Calculated properties

compound, space group, system, theory, result, experiment
SbIr7, #225, -, r2SCAN-L, density of states N(E) averaged over approximately EF ± 0.4 eV 0.740 states/eV per atom, -
FeScGe, #139, ferromagnetic (100) planes stacked antiferromagnetically, SOGGA11, density of states N(E) averaged over approximately EF ± 0.4 eV 0.767 states/eV per atom; largest atomic spin magnetic moment 0.000 μB; energy difference E − E(FM start) 5.99 meV per Fe atom, "FeScGe (hexagonal Fe2P-type, P-62m): ordered moment 0.53 μB (single crystal, for Fe, 4 K, single-crystal neutron diffraction)"
CoFeBa6C8, #2, -, BEEF-vdW, density of states N(E) averaged over approximately EF ± 0.4 eV 0.458 states/eV per atom; spin polarization near EF -29.48 %; largest atomic spin magnetic moment 1.452 μB, -
Pt8VNb3, #71, -, AM05, density of states N(E) averaged over approximately EF ± 0.4 eV 0.585 states/eV per atom, -